First-principles data

Compound & Space group & Case & Method & Remark & Result & experiment \\
\hline
AgTlBi2O7 & I-4m2 & at 2.5 GPa & AM05 & - & computed VBM–CBM gap 0.0 eV & - \\
In₃As₂Sb & Cm & - & AM05 & doubtful: it includes the strain energy of another functional's geometry & total energy with respect to the Cm configuration with 44% unlike-atom pairs 1.113 meV/atom & - \\
ordered Ge₀.₅Si₀.₅O₂ & Cmmm & - & DFT-HSE06 & - & computed VBM–CBM gap 4.4 eV & - \\
Y₄AsO₄Cl & P2/m & - & DFT-PBE & doubtful & harmonic mean of the directional hole effective masses 0.704 m_0 & - \\
In4AlP3As2 & R3m & -0.8% biaxial strain in the (0001) plane & DFT-PBE & doubtful: the gap is so narrow that the bands may be inverted & average electron effective mass 0.03 m_0 & - \\
rock-salt MgSe & Fm-3m & - & DFT-PBE & - & incompressibility 61 GPa & bulk modulus 62.8 GPa (powder, energy-dispersive X-ray diffraction under pressure) \\
Pt & Fm-3m & - & revPBE & - & mean density of states in a window of roughly ±0.2 eV centred on EF 1.928 states/eV per atom; mean Fermi velocity ⟨vF⟩ 3.996 10⁵ m/s & - \\
Cd₄IrSr & Pmma & - & DFT-r2SCAN & - & mean density of states in a window of roughly ±0.4 eV centred on EF 0.410 states/eV per atom & - \\
Al4PAs2Sb & R3m & - & DFT-PBE & doubtful: it includes the strain energy of another functional's geometry & formation energy from the elements -0.4 eV per atom & - \\
Ga2Cu & P4/mmm & - & DFT-r2SCAN & - & average volume per atom 16 Å^3/atom & volume 15.59 Å³/atom (diffraction) \\
PdO2 & I41/amd & - & DFT-PBE & - & average volume per atom 13 Å^3/atom & - \\
Ru₃Mn & R3̄m & - & PET-OMat-S (machine-learned potential) & not the ground state & lowest zone-centre optic mode frequency (negative when imaginary) -198.0 cm-1 & - \\